{"formula": "Hf3SnO8", "sg": "I212121", "xc": "HSE06@PBE", "calculated band gap [eV]": 5.6}
{"formula": "ZnNa2Se2", "sg": "#72", "case": "with the lattice vectors of Na2ZnS2", "xc": "DFT (LDA)", "calculated band gap [eV]": 2.2, "measured": "unstrained ZnNa2Se2 (Ibam): band gap 2.9 eV (powder, diffuse reflectance)"}